compound & symmetry & system & functional & remark & work function [eV] & experiment \\
\hline
RhLaGe$_{3}$ (100) surface & I4mm, No. 107 & t$_{film}$ = 4.4 Å & DFT-LDA & - & 4.43 & - \\
phi-AgIn2 & I4/mcm & (101) surface, 8.7 Å film & revPBE & - & 3.82 & - \\
Ca6AuMg & C2/m & (100) surface, 17.7 Å film & GGA-PBE & - & 2.73 & - \\
TaB & - & (110) film, about 11 Å thick, with Zr for the outermost Ta & GGA-PBEsol & - & 3.59 & - \\
CsCl-type IrGa & Pm-3m & (110) surface, 10.8 Å film & GGA-PBE & - & 4.94 & - \\
SnSi$_{2}$CGe$_{2}$ (100) surface & Imm2, No. 44 & t$_{film}$ = 7.7 Å & GGA-PBEsol & - & 4.80 & - \\
ordered In$_{0.5}$Ga$_{0.5}$O & P3m1, No. 156 & sheet, 2L & PBE+D3(BJ) & doubtful & 4.50 & - \\
bcc In (110) surface & - & t$_{film}$ = 13.1 Å & DFT-LDA & - & 3.91 & In (I4/mmm): work function 4.02 eV \\
Sn$_{4}$Pt (110) surface & Ccce, No. 68 & t$_{film}$ = 8.5 Å & GGA-PBEsol & - & 4.22 & Sn4Pt (orthorhombic Sn4Pt, Ccce): work function 4.7 eV (film, (010) face, photoemission secondary electron cut-off) \\
Ni$_{2}$CoFe (110) surface & Pmmm, No. 47 & t$_{film}$ = 8.0 Å & GGA-PBEsol & - & 5.14 & - \\
MoSiC2 & P3m1 & (11-20) surface, 9.3 Å film & GGA-PBEsol & - & 4.60 & - \\
ZnMg$_{2}$ (001) surface & C2/m, No. 12 & t$_{film}$ = 21.3 Å & GGA-PBEsol & - & 3.51 & - \\
W2MoSi6 & C222 & (001) surface, 19.9 Å film & GGA-PBEsol & - & 4.33 & - \\
NbS2 & - & neutral Nb vacancy in a sheet, 36-atom cell & WC & - & 6.16 & - \\
Sr2CuO4 & I4/mmm & (001) surface, 12.2 Å film & r²SCAN & doubtful & 3.81 & - \\
ReMoS$_{4}$ & Cm, No. 8 & sheet, 2L & GGA-PBE & - & 4.44 & - \\
Pt2GeSi & Pmc21 & (010) surface, 6.0 Å film & GGA-PBEsol & - & 4.81 & - \\
IrCuAl4 & I422 & (100) surface, 6.1 Å film & GGA-PBE & - & 4.33 & - \\
AlRu & - & (110) film, thickness of about 8 Å, with substitution of the outermost Al by Ta & r²SCAN & - & 5.03 & - \\
NiZr & - & (001) film, thickness of about 8 Å, with substitution of the outermost Ni by Pt & revPBE+SOC & - & 4.03 & - \\
WTe2 & Pmn21 & sheet, 2 layers & optB88-vdW & doubtful: the result may have an error that comes from the set-up or the analysis & 3.83 & WTe2 (Pmn21): work function 4.9 eV ((001) face, laser ARPES) \\
pyrite-type PtSb2 & Pa-3 & (111) surface, 11.2 Å film & GGA-PBEsol & doubtful: the cells may differ in a second way, such as a distortion that only some of them made, so their differences needn't come from the stated change & 4.51 & - \\
Al$_{3}$Ni (11$\bar{2}$0) surface & R$\bar{3}$m, No. 166 & t$_{film}$ = 7.2 Å & GGA-PBE & - & 4.23 & - \\
Fe3Pt & - & (111) film, about 9 Å thick, with Ni for the outermost Fe & GGA-PBEsol & - & 4.98 & - \\
ordered W$_{0.5}$Mo$_{0.5}$Ge$_{0.5}$Si$_{1.5}$ (110) surface & P4mm, No. 99 & t$_{film}$ = 9.1 Å & GGA-PBE & - & 4.42 & - \\
hexagonal close-packed Y (11$\bar{2}$0) surface & - & t$_{film}$ = 5.4 Å & GGA-PBE & - & 2.87 & Y (P63/mmc): work function 3.1 eV (photoelectric measurement) \\
TaSe$_{2}$ & - & sheet & revPBE & - & 4.55 & - \\
HfTiN2 & P4/mmm & (110) surface, 8.8 Å film & GGA-PBE & - & 2.30 & - \\
pseudobrookite-type Ti$_{3}$O$_{5}$ (001) surface & - & t$_{film}$ = 9.9 Å & GGA-PBE & - & 3.00 & - \\
VSnS4 & C2/m & sheet, 2 layers & PBE+D3(BJ) & - & 5.95 & - \\
WNbS$_{4}$ & Cm, No. 8 & sheet, 2L & r2SCAN+rVV10 & - & 6.11 & - \\
TaHfSe$_{4}$ & P2/m, No. 10 & sheet, 1-layer slab & DFT-LDA & - & 5.14 & - \\